First-principles data

| Crystal | Symmetry | Functional | Volume [A^3/atom] | observed |
|---|---|---|---|---|
| GaInAgLiS4 | C2, monoclinic | r²SCAN | 22.3 | - |
| ordered CsI1.5Br0.5 | Cm, monoclinic | CAM-B3LYP | 59.2 | - |
| CuAuB2S4 | P1 | r²SCAN | 16.9 | - |
| ordered Sr0.5Ca0.5Se0.5S1.5 | Aem2, orthorhombic | mBEEF | 24.1 | - |
| Cr3Mn2RbS8 | Cm, monoclinic | PBEsol | 17.2 | - |
| ordered Li2RhAl0.5Ga0.5 | P-4m2, tetragonal | PBEsol | 13.2 | - |
| Pb3Mg2S4Se | R-3m, rhombohedral | HSE06 | 23.4 | - |
| HfGeO4 | I41/amd, tetragonal | PBEsol | 11.6 | HfGeO4 (I41/a): volume = 10.34 Å³/atom (diffraction) |